Calculated properties

[GGA-PBE] Ni2TiSn [Fm-3m]: formation enthalpy = -0.4 eV/atom; vs lab value: formation enthalpy = -187 kJ/mol (298 K, direct reaction calorimetry)
[PBE+D3] grossite CaAl4O7: formation enthalpy = -3.1 eV/atom; vs lab value: formation enthalpy = -3994 kJ/mol (298 K)
[vdW-DF-cx] Ta2NiS5 [Cmcm]: formation enthalpy = -1.0 eV/atom
[HSE] SbAs [R3m]: formation enthalpy = 0.0 eV/atom
[LAK] LuCo3 [R-3m]: formation enthalpy = -0.1 eV/atom
[BEEF-vdW] B19 TiPd [Pmma]: formation enthalpy = -0.5 eV/atom
[r2SCAN0] SrHI3O9 [P21/c]: formation enthalpy = -0.8 eV/atom
[PBE+D3] LiZnPO4 [Cc]: formation enthalpy = -2.2 eV/atom
[r2SCAN+D4] CsSCN [Pnma]: formation enthalpy = -0.6 eV/atom; vs lab value: formation enthalpy = -50 kcal/mol, or -0.542 eV/atom (298 K, thiocyanate)
[GGA-PBEsol] pyrite-type PtSb2: formation enthalpy = -0.5 eV/atom; vs lab value: formation enthalpy = -161 kJ/mol (at 298 K, by direct synthesis calorimetry)
[rVV10] FePS3 [C2/m]: formation enthalpy = -0.3 eV/atom
[r2SCAN+D4] CeNiC2 [Amm2]: formation enthalpy = -0.3 eV/atom
[r2SCANh] Ag2CrO4 [Pnma]: formation enthalpy = -1.1 eV/atom; vs lab value: formation enthalpy = -731.74 kJ/mol (298 K)
[revPBE+D3] Heusler Pd2ZrAl: formation enthalpy = -0.8 eV/atom
[vdW-DF3-opt2] FeB-type LaSi: formation enthalpy = -0.8 eV/atom; vs lab value: formation enthalpy = -130 kJ/mol (298 K)
[revPBE+D3] diaspore (AlO(OH)): formation enthalpy = -2.3 eV/atom; vs lab value: formation enthalpy = -1001.3 kJ/mol (diaspore, 298.15 K)